Simulation summary

compound	space group	system	method	remark	result	experiment
FeP	I4₁md	-	PBEsol+DMFT	-	largest lasting moment of a d shell in the paramagnet 0.644 μB; largest instantaneous moment of a d shell 1.746 μB; mass enhancement of the quasiparticles 1.877	-
Al₂CS	P-4m2	-	MACE-MPA-0 (machine-learned potential)	-	shear modulus (Hill average) 58.63 GPa; Young's modulus (Hill average) 150.4 GPa; elastic constant C11 252.0 GPa; elastic constant C12 51.19 GPa; elastic constant C13 77.90 GPa; elastic constant C33 144.7 GPa	-
W₄S₂TeSe₅	Cm	-	optB88-vdW	-	hole mass (harmonic mean over directions) 0.923 m_e; energy of mixing from W2STe3 and W2SSe3 in the P3m1 structure 5.793 meV/atom	-
Pt₂Ru	Cmcm	-	r2SCAN+SOC	-	density of states within about 0.4 eV of the Fermi level 1.369 states/eV per atom	-
AuPdTi	I4mm	-	HSEsol	-	bulk modulus 197 GPa	-
ThNF	R-3m	+2.25% biaxial strain in the (0001) plane	DD-RSH-CAM	-	calculated smallest direct gap 4.256 eV	unstrained ThNF (R-3m): band gap 3.0 eV (approximate experimental value)
ReTaS₂Se₂	P3m1	-	r2SCAN+D3(BJ)	-	volume 20 Å³ per atom	-
Pb₃Mg₂S₅	R-3m	under uniaxial strain of -1% in the [1-100] direction	DFT (PBEsol)	doubtful: the gap is so narrow that the bands may be crossed or inverted	calculated smallest direct gap 0.757 eV	-
Ca6SnO8	Fm-3m	at 1.5 GPa	mTASK	-	calculated smallest direct gap 5.759 eV	-
RhSrGe₃	I4mm	at p = 10 GPa	SevenNet-0 (machine-learned potential)	-	volume 19 Å³ per atom	-
Pt₂TaSSe₅	P3m1	at p = 3 GPa	r2SCAN+D3(BJ)	-	density of states within about 0.2 eV of the Fermi level 0.282 states/eV per atom	-
stannite-type SnMnCu₂S₄	-	-	BEEF-vdW	-	net moment 0.6 μB per atom	saturation moment per atom 0.5875 μB (in a saturating field, 1.4 K, vibrating-sample magnetometry)
CrZr₂N	R-3m	-	DFT (PBEsol)	-	volume 15 Å³ per atom	-
Ni₂ZrZn	P4/mmm	at the lattice parameters of MgZrNi₂	TPSS	-	density of states within about 0.2 eV of the Fermi level 0.779 states/eV per atom; mean Fermi velocity 3.367 10⁵ m/s	-
WTe₃Se₈	R-3m	at p = 4 GPa	hybrid DFT (HSE06)	-	calculated band gap 0.0 eV	-
SnTaHf₂	Cmcm	-	rev-vdW-DF2	-	density of states within about 0.2 eV of the Fermi level 0.740 states/eV per atom	-